First-principles data

DFT-LDA run on Ti2Ag (I4/mmm) finished: Fermi-surface average of vF = 3.141 10⁵ m/s
r2SCAN meta-GGA run on NiCu2 (I4/mmm), +1.6% biaxial strain in the (001) plane finished: Fermi-surface average of vF = 4.971 10⁵ m/s, strain energy = 2.173 meV/atom, average in-plane stress (σxx + σyy)/2 (tensile > 0) = 1.740 GPa
r2SCAN meta-GGA run on L12 Al3Lu, cell parameters taken from LuGa3 (remark: doubtful) finished: Fermi-surface average of vF = 8.160 10⁵ m/s
DFT (PBE) run on AuZn3 (Pm-3m), on the lattice of AuCu3 finished: Fermi-surface average of vF = 12.92 10⁵ m/s, directionally averaged bare plasma frequency = 9.215 eV, (ρλ)_avg over directions = 8.485 10⁻¹⁶ Ω m²
DFT (PBE) run on InGaNSb (R3m), +0.8% biaxial strain in the (0001) plane (remark: doubtful) finished: Fermi-surface average of vF = 4.073 10⁵ m/s
r2SCAN meta-GGA run on CuNiV (Imm2), under uniaxial strain of -1.5% in the [001] direction finished: Fermi-surface average of vF = 3.981 10⁵ m/s
DFT (PBE) run on PbCuO2 (P4mm), external pressure of 3 GPa finished: Fermi-surface average of vF = 4.614 10⁵ m/s
DFT (PBEsol) run on L21 Co2FeSi finished: Fermi-surface average of vF = 2.535 10⁵ m/s, largest on-site spin moment = 2.667 μB, directionally averaged bare plasma frequency = 6.216 eV, (ρλ)_avg over directions = 7.626 10⁻¹⁶ Ω m²; vs observed: ordered moment = 2.6 μB (L2_1 full Heusler, for Fe, 300 K, XMCD at L2)
r2SCAN meta-GGA run on θ-CuGa2 (P4/mmm), +3% biaxial strain in the (001) plane (remark: doubtful) finished: Fermi-surface average of vF = 10.88 10⁵ m/s, strain energy = 10.04 meV/atom
PBEsol+SOC run on InAlSb2 (Cm), on the lattice of InGaSb2 (remark: doubtful) finished: Fermi-surface average of vF = 8.219 10⁵ m/s
LDA+SOC run on MgPb (P-6m2) (remark: doubtful) finished: Fermi-surface average of vF = 10.64 10⁵ m/s
r2SCAN meta-GGA run on Co2NF (P-4m2) finished: Fermi-surface average of vF = 2.412 10⁵ m/s